According to DFT (PBE), orthorhombic WNbB2 in Amm2 (remark: doubtful: it includes the strain energy of another functional's geometry) has an enthalpy of formation of -0.63 eV per atom.

Measurements on SnTe (Fm-3m) find a volume of 31.45 Å³/atom (diffraction). According to LDA+SOC, rhombohedral SnTe in R3m has a mean atomic volume of 30.5 Å³/atom.

According to DFT (PBE), MoGe in P213 (+1% biaxial strain in the (001) plane) has a mean atomic volume of 15.8 Å³/atom.

According to PET-OMat-S (machine-learned potential), In2Ga3AlN6 in P3m1 has an incompressibility of 190 GPa.

According to GFN1-xTB (tight binding), IrCo3Si4 in R3 (+1% uniaxial strain along [0001]) has a lowest zone-center optical phonon frequency (negative if imaginary) of 120.2 cm-1.

At the DFT (PBEsol) level, orthorhombic GaInSeTe in Ima2 shows a unit-cell parameter a of 6.465 Å, a length of lattice vector b of 8.085 Å, a unit cell dimension c of 8.063 Å, a theoretical density of 6.164 g cm⁻³ and a ⟨dNN⟩ of 2.700 Å.

At the DFT (PBE) level, HoNiGe3 in Cmmm (remark: 4f levels left out) shows a calculated gap between occupied and unoccupied bands at the sampled k-points (may overestimate the band gap, reported as 0 below 0.1 eV) of 0.00 eV.

At the DFT (PBE) level, monoclinic Al3In2CuO8 in Cm ((001)-plane biaxial strain: -0.8%) shows a d_max from Al to its first coordination shell of 2.006 Å and an εzz (z normal to the (001) plane) of 0.870 %.

According to DFT (PBE), tetragonal ZrPbSe3 in P4mm (remark: doubtful) has a hole effective mass (harmonic mean over directions) of 0.475 mₑ.

According to rigid-ion Morse (force field), rhombohedral ordered Mg0.6Zn0.4O in R-3m (at a pressure of 4 GPa) has a mean atomic volume of 9.1 Å³/atom.

At the DFT (PBEsol) level, rhombohedral AlCo8W3 in R3m shows a calculated bandgap of 0.00 eV.

According to PET-OMat-S (machine-learned potential), monoclinic V2NbTaO10 in Pm ((100)-plane biaxial strain: +0.5%) has a mean atomic volume of 16.8 Å³/atom.

At the GLLB-SC level, monoclinic HgCd3S3Se in Pm (under uniaxial strain of +1.5% in the [001] direction) shows a calculated bandgap of 1.26 eV.

According to PBE+U, tetragonal Ni2Na2CsF7 in I4/mmm has a calculated gap between occupied and unoccupied bands at the sampled k-points (may overestimate the band gap, reported as 0 below 0.1 eV) of 5.32 eV.

According to DFT (r2SCAN), a nanosheet of BAs has a calculated bandgap of 0.98 eV.

According to DFT (r2SCAN), cubic PdCs2F6 in Fm-3m (under uniaxial strain of +2% in the [111] direction, other dimensions fixed) (remark: doubtful) has a hole effective mass (harmonic mean over directions) of 6.160 mₑ and a strain-induced change in total energy of 0.038 meV atom⁻¹.

According to PET-MAD-S 1.6+D3(BJ) (machine-learned potential), monoclinic Zn2Hg3BeS6 in Cm has a mean atomic volume of 21.3 Å³/atom.

When unstrained CdTe (wurtzite, P63mc) is measured, a = 4.57, c = 7.47 Å (298 K) and the density is 5.9 g/cm³ (300 K). According to DFT (PBEsol), wurtzite CdTe in P63mc (-1% biaxial strain in the (0001) plane) has a unit-cell parameter a of 4.539 Å, a unit cell dimension c of 7.580 Å, a theoretical density of 5.893 g cm⁻³, a ⟨dNN⟩ of 2.798 Å, a shortest bond length from Te to its first coordination sphere of 2.798 Å and a d_max from Te to its first coordination shell of 2.810 Å.

According to DFT (PBEsol), 4H-ZnSe ((0001)-plane biaxial strain: +1.2%) has a strain-induced change in total energy of 2.359 meV atom⁻¹ and a direction-averaged in-plane stress σip (positive for tension) of 1.534 GPa.

At the DFT (PBE) level, monoclinic Au3Pd in C2/m shows a mean atomic volume of 17.2 Å³/atom.

At the DFT (PBE) level, monoclinic ordered In0.5Ga1.5O3 in Cm (at a pressure of 12 GPa) (remark: doubtful) shows a hole effective mass (harmonic mean over directions) of 0.908 mₑ.

According to DFT (PBE), tetragonal Ni8BaAs4 in I4/m has a mean atomic volume of 15.1 Å³/atom.

Experiment gives HfTiO4 (orthorhombic, Pbcn) an optical gap of 3.42 eV (nanostructure, nanocrystalline sputtered film, allowed indirect transition, optical transmission). According to DFT (LDA), HfTiO4 in I41md (+2.25% biaxial strain in the (001) plane) has a calculated bandgap of 2.37 eV.

According to PET-MAD-S 1.6+D3(BJ) (machine-learned potential), rhombohedral ScSbI6 in R3 has a polycrystalline shear modulus in the Voigt-Reuss-Hill approximation of 7.55 GPa, an E_Hill of 18.66 GPa, an elastic constant C11 of 28.98 GPa, an elastic constant C12 of 7.20 GPa, an elastic constant C13 of 4.88 GPa and an elastic constant C33 of 17.55 GPa.

At the DFT (PBEsol) level, PtGe2 in Pnnm (+1% biaxial strain in the (001) plane) shows a density of states N(E) averaged over approximately EF ± 0.2 eV of 0.370 states/eV per atom, a strain-induced change in total energy of 2.500 meV atom⁻¹ and a direction-averaged in-plane stress σip (positive for tension) of 2.645 GPa.

According to DFT (LDA), bulk Janus 3R-MoSSe has a calculated minimum direct band gap of 1.734 eV.

According to PET-OMAD-S (machine-learned potential), hexagonal ordered W0.5Mo0.5N in P-6m2 (ordered P-6m2 structure with 62% unlike-atom pairs) has an enthalpy of formation of -0.43 eV per atom.

At the GW (G0W0 from PBEsol) level, 3R-MoS2 in R3m (at 0.5 GPa) shows a calculated bandgap of 1.08 eV.

According to rigid-ion Morse (force field), cuprite (Cu2O) ((110)-plane biaxial strain: -1.2%) has a lowest zone-center optical phonon frequency (negative if imaginary) of -45.05 cm-1.

According to DFT (LDA), a nanosheet of GeSnS2Se2 (uniaxial strain of -2.4% parallel to the shortest primitive vector) has an ionisation energy of 5.94 eV.

At the DFT (PBEsol) level, orthorhombic PbSnGe2 in Pmm2 ((100)-plane biaxial strain: -2.4%) shows a d_max from Pb to its first coordination shell of 2.835 Å and an εzz (z normal to the (100) plane) of 2.550 %.

When unstrained NiFe (P4/mmm) is measured, the volume is 11.49 Å³/atom (diffraction). At the DFT (PBE) level, NiFe in R-3m (+0.8% biaxial strain in the (0001) plane) shows a mean atomic volume of 11.5 Å³/atom.